crystal, symmetry, case, theory, remark, calculated energy band gap [eV], observed
InTe, R3m, "sheet, 3 layers", PBE+D3(BJ), -, 0.69, "InTe (P63/mmc): band gap = 2.1 eV (film, 1 layer, scanning tunnelling spectroscopy)"
chalcopyrite ZnSnSb2(110) surface, -, thickness t = 6.6 Å, HSEsol, doubtful: so small a gap may close between the k-points, 0.08, bulk ZnSnSb2 (I-42d): band gap = 0.4 eV
Co, -, "(001) surface slab, ~10 Å thick", r²SCAN, -, 0.00, -
CdI2-type MgI2, -, -, HSE06@PBE, -, 4.47, -
rutile GeO2(100) surface, P42/mnm, thickness t = 6.7 Å, HSE, -, 3.73, "bulk GeO2 (rutile, P42/mnm): band gap = 4.6 eV"
Mg3H2Cl4, -, "(100) film, about 7 Å thick (on the ordered crystal's own axes), with F for the outermost Cl", HSE06@PBE, -, 5.95, -
cubic BAs, -, -, GGA-PBE, -, 1.20, "band gap = 1.82 eV (cubic (zinc blende), single crystal, 300 K, UV-visible absorption)"
orthorhombic GeS, Pnma, "atomically thin sheet, 3-layer slab", r2SCAN+rVV10, -, 1.58, "GeS (Pnma): band gap = 1.6 eV (nanostructure, 60 layers, absorption edge)"